Computed values

Formula	Symmetry	System	experiment	Functional	Remark	Result
B20 manganese monosilicide	-	ε_biax = +3% in the (111) plane	unstrained MnSi (cubic B20, P213): saturation moment per atom 0.2 μB (single crystal, SQUID magnetometry)	DFT (PBE)	-	magnetic moment 0.50 μB per atom
monoclinic Ni2Cu3	C2/m, No. 12	ε_biax = +0.75% in the (100) plane	-	DFT (PBEsol)	-	volume 11.0 Å³ per atom
rhombohedral La2FeAlO6	R-3, No. 148	ε_biax = -1.5% in the (0001) plane	-	DFT (PBE)	not the ground state	lattice constant a 5.454 Å; lattice constant c 13.50 Å; density 6.542 g/cm³; mean distance to the nearest neighbour 2.019 Å; shortest distance from Al to its first shell of neighbours 1.907 Å; longest distance from Al to its first shell of neighbours 1.907 Å
tetragonal LaIrP	I41md, No. 109	-	-	rev-vdW-DF2	-	density of states within about 0.2 eV of the Fermi level 0.642 states/eV per atom
NaNCO	R3m	+2.4% uniaxial strain along [0001]	unstrained NaNCO (R3m): refractive index 1.39 (powder, at 589 nm, in the basal plane, grain immersion)	r2SCAN meta-GGA	-	lowest optical phonon at the zone centre (negative if imaginary) 117.2 cm⁻¹; mean electronic relative permittivity 2.133; long-wavelength refractive index (mean over directions) 1.460; birefringence (extraordinary less ordinary index) 0.239
MoTe4Br	-	free-standing 2D crystal, in-plane uniaxial ε = +1%, ⊥ shortest lattice translation	-	r2SCAN meta-GGA	-	energy relative to the unstrained cell 0.084 meV/atom; uniaxial stress, positive in tension 0.066 N/m
Rb3NbO8	I-42m	-1.5% biaxial strain in the (100) plane	-	r2SCAN meta-GGA	-	calculated band gap 3.36 eV
monoclinic PtNi3Si4	Pm, No. 6	ε_biax = -2.4% in the (001) plane	-	DFT (PBE)	-	density of states within about 0.4 eV of the Fermi level 0.303 states/eV per atom
B1 magnesium oxide	-	-	band gap 8.0 eV (rock-salt, approximate value)	GW (G0W0 from PBE)	-	calculated band gap 7.22 eV
InScN2	P3m1	-	-	DFT-LDA	-	volume 14.2 Å³ per atom
L12 Au3Ni	-	under an applied pressure of 4 GPa	-	DFT (PBE)	-	calculated band gap 0.00 eV
hexagonal KCu4In6	P-6m2, No. 187	-	-	r2SCAN meta-GGA	-	volume 20.8 Å³ per atom
rhombohedral Ru4GeSi3	R3, No. 146	ε_biax = -1.5% in the (0001) plane	-	HSE06 hybrid DFT	doubtful	calculated band gap 0.55 eV
tetragonal NbTaC2	P4/mmm, No. 123	-	-	DFT (PBE)	-	calculated band gap 0.00 eV
rutile (titanium dioxide)	-	+3% (100) biaxial strain, out-of-plane dimension fixed	-	rigid-ion Morse (force field)	-	energy relative to the unstrained cell 29.80 meV/atom; mean in-plane stress, positive in tension 14.21 GPa
rhombohedral InBP2	R3m, No. 160	-	-	PET-OMAD-S (machine-learned potential)	-	volume 17.8 Å³ per atom
Li2PtGa	F-43m	-	volume 13.97 Å³/atom (diffraction)	DFT (PBEsol)	-	volume 13.4 Å³ per atom
In4GaP5	Imm2	+3% uniaxial strain along [001], other dimensions held	-	PET-OMat-S (machine-learned potential)	-	energy relative to the unstrained cell 6.306 meV/atom; uniaxial stress, positive in tension 2.651 GPa
trigonal Ag2CeAs2	P-3m1, No. 164	ε_biax = -1% in the (10-10) plane	-	PET-OMat-S+D3(BJ) (machine-learned potential)	-	volume 21.0 Å³ per atom
Li2PdGa	F-43m	-	-	DFT (PBEsol)	without LO-TO splitting	highest zone-center phonon 428 cm⁻¹
monoclinic Cd3ZnSe2Te2	Cm, No. 8	-	-	HSE06@PBE	-	calculated smallest direct gap 1.182 eV
rhombohedral HgCdC2O6	R-3, No. 148	+4.5% (0001) biaxial strain, out-of-plane dimension fixed	-	PW91	-	calculated smallest direct gap 1.909 eV
ScInGa2O6	R3	-0.75% biaxial strain in the (0001) plane	-	MACE-MPA-0 (machine-learned potential)	-	energy relative to the unstrained cell 1.409 meV/atom; mean in-plane stress, positive in tension -2.695 GPa
rhombohedral Mn2ZrTiO6	R3, No. 146	ε_biax = +2.4% in the (0001) plane	-	HSE06 hybrid DFT	not the ground state	magnetic moment 1.00 μB per atom